C14H8F16I2N2 (P-1): calculated and measured properties

### Volume
| source | value | notes |
|---|---|---|
| r²SCAN+rVV10 | 12.12 Å³/atom | calculated |
| lab | 12.67 Å³/atom | 90 K, diffraction |